According to PBEsol, tetragonal Al4 Co1 Ni1 Rh2 (space group I4mm, No. 107) has an average DOS within approximately ±0.2 eV of the Fermi level of 0.446 states/eV per atom.
According to PBEsol, orthorhombic Cd1 S2 Se2 Zn3 (space group Cmm2, No. 35) (+2.4% (100) biaxial strain) has a V/N of 22.7 Å³/atom.
According to MACE-MPA-0+D3(BJ) (machine-learned potential), wurtzite indium antimonide has a bulk modulus B of 44 GPa. As measured, InSb (zincblende, F-43m) has a bulk modulus of 47.4 GPa.
At the optB86b-vdW level, tetragonal Ru1 Si2 (space group I4/mmm, No. 139) shows a theoretical band gap of 0.00 eV.
According to GFN1-xTB (tight binding), AlB3P4 (space group P-43m) has a theoretical band gap of 0.51 eV.
According to LDA, BaVS3 (space group P63/mmc) has a net magnetic moment μ of 0.12 μB per atom.
According to rigid-ion Morse (force field), rhombohedral Cr1 Fe1 O3 (space group R32, No. 155) (+2.25% (11-20) biaxial strain) has a V/N of 9.9 Å³/atom.
At the EAM (force field) level, orthorhombic Al8 Au3 Ti1 (space group C222, No. 21) shows a minimum optical phonon frequency ω_min at the Γ point (imaginary modes negative) of -36.32 1/cm.
At the r2SCAN+D3(BJ) level, HgS (space group P63mc) (started as P63mc (form 2)) shows a V/N of 25.8 Å³/atom. Experimentally, HgS (F-43m) has a volume of 25.05 Å³/atom (diffraction).
At the r2SCAN level, famatinite Cu3SbS4 (space group I-42m) (+0.75% biaxial strain in the (001) plane) (remark: doubtful) shows an average DOS within approximately ±0.2 eV of the Fermi level of 0.142 states/eV per atom.
According to PBE0, Ge4SSe3 (space group Pm) has a theoretical direct band gap of 2.263 eV.
According to PET-OMAD-S+D3(BJ) (machine-learned potential), YSc2InN4 (space group I-4m2) has a Hill-averaged shear modulus GH of 125.9 GPa, a VRH-averaged elastic modulus E of 308.4 GPa, an elastic modulus C11 of 354.2 GPa, an elastic modulus C12 of 94.83 GPa, an elastic modulus C13 of 105.5 GPa and an elastic modulus C33 of 361.0 GPa.
According to B3LYP, tetragonal strontium aluminum niobate (space group P4/mmm, No. 123) has a theoretical direct band gap of 2.741 eV.
At the PBE level, monoclinic As2 Ga2 Sr1 (space group P2_1/c, No. 14) (-3% (001) biaxial strain) (remark: doubtful: the k-points may have missed a band edge, or a crossing of bands) shows an orientationally averaged effective hole mass (harmonic average) of 0.728 m_e.
According to LDA, orthorhombic Nb1 Si2 Zr1 (space group Pmmm, No. 47) (remark: doubtful: it includes the strain energy of another functional's geometry) has an enthalpy of formation of -0.49 eV/atom.
At the PBE+D3(BJ) level, HfTiCl8 (space group P2) (+1.5% uniaxial strain along [001]) shows a unit-cell edge length a of 6.071 angstrom, a unit-cell parameter b of 7.313 angstrom, a unit-cell parameter c of 6.326 angstrom, a density ρ of 3.187 g/cm3, a ⟨dNN⟩ of 2.321 angstrom and a minimum distance from Cl to its nearest neighbors of 2.182 angstrom.
According to MS2, a free-standing 2D crystal of Sn1 Te4 Zr1 has a theoretical band gap of 0.00 eV.
According to PET-OMat-S (machine-learned potential), trigonal Al7 Zr10 (space group P-31m, No. 162) has an elastic modulus C11 of 89.33 GPa, an elastic modulus C12 of 140.4 GPa, an elastic modulus C13 of 60.03 GPa, an elastic modulus C33 of 105.8 GPa and an elastic modulus C44 of 23.88 GPa.
According to LDA, tetragonal Fe2 La1 P2 (space group I4/mmm, No. 139) (remark: doubtful: it includes the strain energy of another functional's geometry) has an enthalpy of formation of -1.14 eV/atom.
At the PBE level, Al6P2As3Sb (space group Cm) shows a V/N of 23.5 Å³/atom.
At the PBEsol level, monoclinic C5 Ge6 Si1 (space group Cm, No. 8) (under 8 GPa) shows a V/N of 12.5 Å³/atom.
At the PBE level, orthorhombic Si1 Sn1 (space group Pmma, No. 51) shows a theoretical band gap of 0.00 eV.
According to rev-vdW-DF2, Bi2CoAlO6 (space group Pmm2) (remark: not the ground state) has a distance from bismuth to the furthest atom in its first coordination sphere of 2.322 angstrom.
At the PBE0@PBE level, GeF2 (space group Pnma) (+1.5% biaxial strain in the (001) plane, other dimensions held) shows a theoretical band gap of 5.97 eV.
According to LDA, cubic BaZrO3 (space group Pm-3m) (-0.8% uniaxial strain along [111]) has an energy relative to the unstrained structure of 0.730 meV/atom and a σ (uniaxial, tension positive) of -1.837 GPa.
At the PBEsol level, rhombohedral Li2 Nb1 O6 Os1 (space group R3, No. 146) (-2.4% (0001) biaxial strain) (remark: doubtful) shows an energy relative to the unstrained structure of 7.643 meV/atom and an avg. in-plane stress (+ = tension) of -5.129 GPa.
According to PBEsol, orthorhombic Au3 In5 Sb1 Sn3 (space group Amm2, No. 38) has a V/N of 25.5 Å³/atom.
At the MACE-MPA-0 (machine-learned potential) level, orthorhombic Al1 B1 Mn2 (space group Pmn2_1, No. 31) shows a minimum optical phonon frequency ω_min at the Γ point (imaginary modes negative) of 108.0 1/cm.
At the PBEsol level, orthorhombic B2 C1 Cd1 Si1 (space group Ima2, No. 46) (under 9 GPa) shows a unit-cell edge length a of 7.118 angstrom, a unit-cell parameter b of 6.240 angstrom, a unit-cell parameter c of 5.299 angstrom, a density ρ of 4.914 g/cm3, a ⟨dNN⟩ of 1.786 angstrom and an average nearest-neighbor distance at the 3-coordinate Si site of 1.983 angstrom.
At the revPBE level, cubic titanium carbide (space group Fm-3m, No. 225) (in the VC lattice) shows a bulk modulus B of 391 GPa. As measured, unstrained TiC (NaCl structure, Fm-3m) has a bulk modulus of 242 GPa (from elastic constants).
At the PBE level, tetragonal F2 In1 N2 Ta1 (space group P-4m2, No. 115) shows a minimum optical phonon frequency ω_min at the Γ point (imaginary modes negative) of -57.32 1/cm.
At the PET-OMat-S (machine-learned potential) level, NaHgBr2 (space group R-3m) shows an elastic modulus C44 of 7.77 GPa, a Poisson's ratio from the Hill-averaged bulk and shear moduli of 0.336, an aggregate compressional wave velocity VP of 2.371 km s⁻¹, a polycrystalline transverse sound velocity of 1.179 km s⁻¹ and a ΘD (elastic) of 126.7 K.